formula & symmetry & system & method & remark & result & experimental value \\
\hline
L12 Fe3Ga & Pm-3m & -1.5% uniaxial strain along [001] & LDA & - & density of states within about 0.2 eV of the Fermi energy 0.652 states/eV per atom; average v$_F$ 2.569 10⁵ m/s; electron spin polarization in an energy window around E$_F$ 1.99 %; max. atomic spin moment m$_s$ 2.212 μ_B & unstrained Fe3Ga (Fm-3m): ordered moment = 2.5 μB (for Fe) \\
TaLuO$_4$ & P$\bar{4}$m2, no. 115 & - & PBEsol & doubtful & CBM effective mass 0.63 m₀ & - \\
ReMn$_3$O$_6$ & P$\bar{1}$, no. 2 & - & PBE+U & - & net magnetic moment μ 0.40 μ_B/atom & - \\
ZnCa$_3$Se$_4$ & Pm$\bar{3}$m, no. 221 & - & r2SCAN & - & formation energy -1.79 eV per atom & - \\
VNb$_4$Si & P4/mcc, no. 124 & - & MACE-MPA-0 (machine-learned potential) & - & bulk modulus 152 GPa & - \\
Mo2CuAl & P4/mmm & - & PET-OMat-S (machine-learned potential) & doubtful: the cell is unstable against strain in DFT & C$_{11}$ 210.2 GPa; C$_{12}$ 242.5 GPa; C$_{13}$ 114.0 GPa; C$_{33}$ 273.8 GPa; C$_{44}$ 92.45 GPa & - \\
PtCoRuSi$_6$ & Cmcm, no. 63 & - & PBE & - & formation energy -0.40 eV per atom & - \\
GaAlP2 & P3m1 & +1.6% uniaxial strain along [0001] & r2SCAN & without LO-TO splitting & maximum zone-center phonon frequency (no LO-TO splitting) 437 cm-1 & - \\
MgZnO2 & Cm & +1.5% biaxial strain in the (001) plane & PBEsol & - & CBM effective mass 0.26 m₀ & - \\
AlCu$_2$Ir & R3m, no. 160 & - & r2SCAN+rVV10 & - & density of states within about 0.2 eV of the Fermi energy 0.429 states/eV per atom & - \\
Se$_3$Cl$_2$ & P2$_1$/c, no. 14 & - & r2SCAN+D3(BJ) & - & mean atomic volume 26.2 Å^3/atom & - \\
SiC & P3m1, no. 156 & - & PBE & - & θ$_D$^el 1145 K & SiC (3C, F-43m): Debye temperature = 1200 K \\
In$_4$Ag$_6$AuCu & Cm, no. 8 & - & PET-OMat-S (machine-learned potential) & - & formation energy -0.04 eV per atom & - \\
L12 MnNi3 & Pm-3m & - & PBEsol & - & mean atomic volume 10.8 Å^3/atom & volume = 11.60 Å³/atom (diffraction) \\
TaNbO5 & Pm & - & PBEsol & doubtful & CBM effective mass 0.51 m₀ & - \\
Bi$_2$Mg$_2$Ca & P$\bar{3}$m1, no. 164 & (0001)-plane biaxial strain: +0.5% & r2SCAN & - & direction-averaged hole mass m$_h$ (harmonic mean) 0.148 m₀; strain energy E$_s$ 0.410 meV/atom; mean biaxial stress (tension positive) 0.450 GPa & unstrained Bi2Mg2Ca (P-3m1): hole mass = 0.46 m_e (single crystal, density-of-states mass from room-temperature Seebeck and Hall data) \\
NbTi$_7$ & Im$\bar{3}$m, no. 229 & - & PBE & - & frequency of the lowest Γ-point optical mode (negative values denote imaginary frequencies) -136.4 cm-1 & - \\
Zn$_3$Mg$_4$O$_7$ & R$\bar{3}$m, no. 166 & +1.5% axial strain in the [1$\bar{1}$00] direction & rigid-ion Morse (force field) & - & mean atomic volume 9.4 Å^3/atom & - \\
ordered AlSe$_{0.5}$S$_{0.5}$ & P$\bar{6}$m2, no. 187 & (0001)-plane biaxial strain: +2.4% & GW (G0W0 from PBE) & - & theoretical min. direct gap 3.016 eV & - \\
Hf6CN3 & Pm & +0.75% biaxial strain in the (100) plane & r2SCAN & - & maximum distance from Hf to its first-shell neighbors 2.304 Å; perpendicular strain ε$_⊥$ along the (100) normal -0.333 % & - \\
ordered AlAs$_{0.5}$Sb$_{0.5}$ & R3m, no. 160 & at p = 2 GPa & PBE & - & theoretical min. direct gap 0.471 eV & - \\
ordered CdS$_{0.8}$Se$_{0.2}$ & R3m, no. 160 & - & PBE & - & direction-averaged hole mass m$_h$ (harmonic mean) 0.321 m₀ & - \\
wurtzite BeSe & - & - & PBE & - & a-axis length 3.650 Å; c 6.019 Å; calculated density 4.206 g cm⁻³; mean NN distance 2.240 Å; minimum nearest-neighbour distance for Be 2.240 Å & BeSe (sphalerite, F-43m): density = 4.315 g/cm³ \\
Ni$_{20}$Co$_3$P$_6$ & Fm$\bar{3}$m, no. 225 & - & PBE & - & a-axis length 10.97 Å & - \\
Al$_6$P$_5$As & C222, no. 21 & - & PET-OMAD-S (machine-learned potential) & without LO-TO splitting & maximum zone-center phonon frequency (no LO-TO splitting) 438 cm-1 & - \\
Co$_7$W & Pmm2, no. 25 & - & PBE & - & net magnetic moment μ 1.08 μ_B/atom & - \\
PdCoFe$_2$ & P2/m, no. 10 & - & PBE & - & mean atomic volume 12.7 Å^3/atom & - \\
trigonal Se & P3221 & - & PBE+D2 & - & energy relative to the C2/m phase -123.5 meV/atom & - \\
RhBaSrO$_4$ & I4mm, no. 107 & - & PBEsol & - & mean atomic volume 14.3 Å^3/atom & - \\
SnGeSi$_4$O$_{12}$ & C2, no. 5 & - & PBEsol & - & theoretical band gap E$_g$ 3.66 eV & - \\
HfSi$_4$C$_5$ & R3m, no. 160 & - & GFN1-xTB (tight binding) & - & mean atomic volume 12.2 Å^3/atom & - \\
CdNiMn$_2$ & P4/mmm, no. 123 & - & PBE & - & calculated density 7.711 g cm⁻³; mean NN distance 2.631 Å; a-axis length 2.962 Å; c 6.896 Å; mean distance d$_{avg}$ of the 12 nearest atoms from the Cd site 2.924 Å & - \\